Calculations on the (10-10) surface of magnesium sulfide (P63mc) (6.9 Å film) with DFT (PBEsol) yield a γ_surf of 0.63 J/m2.

Calculations on the (001) surface of lanthanum niobate (I41/a) (11.7 Å film) with DFT (PBE) yield an ionisation energy of 6.91 eV.

With DFT (PBEsol), we obtain for HfSnGeSiO8 (Imm2) a CBM effective mass of 0.30 m_0.

With DFT (PBEsol), we obtain for Se substituting for S in RbYOS (Pmm2) (1 in 8) an a of 3.730 Å, a b lattice parameter of 4.363 Å, a c-axis lattice parameter of 6.849 Å, an average distance from the dopant site to its 2 nearest neighbors of 2.713 Å and a per-atom volume change ΔV/V_0 of 0.819 %.

With MACE-MPA-0 (machine-learned potential), we obtain for SnGe2SiO8 (Pm) a mean atomic volume of 10.0 Å³ per atom.

Calculations on a thin (111)-oriented layer of tantalum (about 10 Å thick, with Fe for the outermost Ta) with DFT (PBE) yield a density of electronic states g(E) within roughly 0.2 eV on either side of the Fermi level of 1.434 states/eV per atom and an electron spin polarization in an energy window around E_F of 9.63 %.

Calculations on a sheet of WMoS2Se2 (Cm) (1 layer) with HSE06@PBE yield a computed band gap E_g of 2.27 eV. Measurements on WMoS2Se2 (alloy, P63/mmc) find an optical gap of 1.74 eV (nanostructure, UV-Vis absorbance).

Calculations on the (0001) surface of ilmenite-type MgSnO3 (R-3) (14.3 Å film) with rigid-ion Morse (force field) yield a γ_surf of 0.98 J/m2.

Calculations on a P-on-C substitution (PC) (3-fold site) in MoSiC2 (P63mc) (25% P) with DFT (PBEsol) yield an a of 3.148 Å, a c-axis lattice parameter of 11.92 Å, an average distance from the dopant site to its 3 nearest neighbors of 2.210 Å and a per-atom volume change ΔV/V_0 of 11.28 %.

With DFT (PBEsol), we obtain for the (11-20) surface of CoPd (P-6m2) (6.6 Å film) a total magnetic moment per atom of 1.10 Bohr magnetons per atom.

Calculations on a sheet of NbWS4 (Cm) (2 layers) with PBE+D3(BJ) yield a work function Φ of 5.92 eV.

With DFT (LDA), we obtain for the (001) surface of monoclinic GaAlO3 (C2/m) (16.5 Å film) an electron affinity (EA) of 5.47 eV.

With DFT (r2SCAN), we obtain for a Ga-on-Sb substitution (GaSb) in BaPtSb (P-6m2) (1 in 8) an a of 4.547 Å, a c-axis lattice parameter of 4.938 Å, an average distance from the dopant site to its 3 nearest neighbors of 2.468 Å and a per-atom volume change ΔV/V_0 of -1.216 %.

Calculations on a neutral Ge-on-Cu antisite in stannite Cu2CdGeSe4 (I-42m) (32-atom cell, from the pure elements) with DFT (r2SCAN) yield an energy of formation of 2.32 eV.

Calculations on a 2D form of B4N3P (R-3m) (1 layer) with PBE+D3(BJ) yield a computed band gap E_g of 3.10 eV.

With DFT (PBE), we obtain for a neutral vacancy on the F sublattice (VF) (next to 3 Ba and 1 Sr) in ordered Ba0.5Sr0.5F2 (Pmn21) (24-atom cell, from the pure elements) an energy of formation of 6.39 eV.

Calculations on Sn substituting for Sb (next to 3 Al and 1 In) in InAlSb2 (R3m) (1 in 14) with DFT (PBEsol) yield a computed HOMO-LUMO gap of 0.000 eV.

Calculations on the (11-20) surface of ScAlO3 (R3c) (10.2 Å film) with DFT (PBEsol) yield an electron affinity (EA) of 2.87 eV.

Calculations on Y2Pt2SnGe (P-4m2) with DFT (LDA) yield a density of electronic states g(E) within roughly 0.4 eV on either side of the Fermi level of 0.949 states/eV per atom.

With DFT (PBEsol), we obtain for the (100) surface of CdZn2Te3 (I-4m2) (8.8 Å film) an ionisation energy of 5.18 eV.

Calculations on a 2D form of gold(I) bromide (P42/ncm) (1 layer) with vdW-DF-cx (remark: doubtful) yield a hole eff. mass (directional harmonic avg.) of 0.535 m_0.

Calculations on a 2D form of MgSn4GeO6 with DFT (PBEsol) (remark: doubtful) yield an electron affinity (EA) of 2.88 eV.

With DFT (LDA), we obtain for nickel a total magnetic moment per atom of 0.61 Bohr magnetons per atom. In the lab, it shows a saturation moment per atom of 0.61 μB (fcc).

Calculations on the (11-20) surface of CeNiAs (P63/mmc) (4.0 Å film) with DFT (PBEsol) yield a work function Φ of 3.66 eV.

Calculations on ordered W0.5Mo0.5B (I-4m2) with DFT (PBEsol) yield a mean atomic volume of 10.2 Å³ per atom.

With DFT (PBEsol), we obtain for the (110) surface of Ca2Ti2MnO8 (C2/m) (5.2 Å film) an electron affinity (EA) of 3.70 eV.

Calculations on hafnium disulfide (P63mc) with PET-OMAD-S+D3(BJ) (machine-learned potential) yield a ΔE_f of -1.71 eV atom⁻¹.

Calculations on a 2D form of ordered InSe0.5S0.5 (R3m) (1 layer) with PET-OMAD-S+D3(BJ) (machine-learned potential) yield a ΔE_f of -0.40 eV atom⁻¹.

Calculations on the (11-20) surface of Al3NPAs (P3m1) (3.7 Å film) with DFT (PBEsol) yield an electron affinity (EA) of 3.90 eV.

With DFT (PBEsol), we obtain for the (010) surface of GaAl2Sb3 (Imm2) (6.5 Å film) an ionisation energy of 4.70 eV.

Calculations on ordered Zr0.5Ti0.5Si (Pmc21) with PET-OMat-S (machine-learned potential) yield a compression modulus of 140 GPa.

With DFT (PBEsol), we obtain for the (010) surface of In2Al2N3P (Cm) (8.8 Å film) an ionisation energy of 5.36 eV.